Calculated properties

crystal & symmetry & lab value & method & calculated electronic band gap [eV] \\
\hline
WP$_2$ (tungsten diphosphide) & Immm & WP2 (Cmc21): band gap 0 eV (a metal, no gap) & MS0 & 0.00 \\
ordered Ba$_{0.5}$Sr$_{0.5}$La$_2$CdO$_5$ & I422 & - & HISS & 5.09 \\